{"formula": "LiAgGa2O4", "sg": "P3m1", "xc": "PET-OMAD-S+D3(BJ) (machine-learned potential)", "volume [Å^3/atom]": 11.7}
{"formula": "ZnSnO₂", "sg": "P4mm, #99", "xc": "LDA", "remark": "doubtful", "hole eff. mass (directional harmonic avg.) [m_e]": 0.967}
{"formula": "manganese arsenide", "sg": "P6₃/mmc, #194", "case": "wurtzite-type initial configuration", "experimental value": "saturation moment per atom = 1.7 μB (NiAs type, 0 K)", "xc": "r2SCAN", "remark": "not the ground state", "magnetic moment per atom [Bohr magnetons per atom]": 2.00}
{"formula": "Na3YCl6", "sg": "R-3", "xc": "PET-OMat-S (machine-learned potential)", "energy relative to the P21/c phase [meV/atom]": -2.54}
{"formula": "ScBa₂TaO₆", "sg": "Pmm2, #25", "xc": "SevenNet-0 (machine-learned potential)", "volume [Å^3/atom]": 14.5}
{"formula": "silver bifluoride", "sg": "R-3m, #166", "xc": "PBEsol", "remark": "doubtful", "hole eff. mass (directional harmonic avg.) [m_e]": 5.091}
{"formula": "rock-salt sodium hydride", "case": "(001) biaxial strain, ε = +2%", "xc": "r2SCAN", "E_strain [meV/atom]": 1.111, "average of the two in-plane principal stresses (tension taken as positive) [GPa]": 1.021}
{"formula": "hexagonal zinc selenide", "case": "+2% equibiaxial strain in (0001), other strain components zero", "xc": "PET-MAD-S 1.6 (machine-learned potential)", "E_strain [meV/atom]": 7.814, "average of the two in-plane principal stresses (tension taken as positive) [GPa]": 2.639}
{"formula": "CuNiSn", "sg": "I4/mmm, #139", "xc": "PBE", "wavenumber of the lowest-lying optical phonon at the Brillouin zone centre (negative if imaginary) [cm-1]": 91.32}
{"formula": "CdVCrO4", "sg": "Cmcm", "xc": "PBE+U", "magnetic moment per atom [Bohr magnetons per atom]": 0.71}
{"formula": "MgIn", "sg": "P4/mmm, #123", "xc": "PBE", "theoretical E_gap [eV]": 0.00}
{"formula": "CuPt₇", "sg": "Fm-3m, #225", "case": "[110] axis strained uniaxially by +1%", "experimental value": "unstrained CuPt7 (Fm-3m): volume = 14.77 Å³/atom (diffraction)", "xc": "EAM (force field)", "volume [Å^3/atom]": 14.5}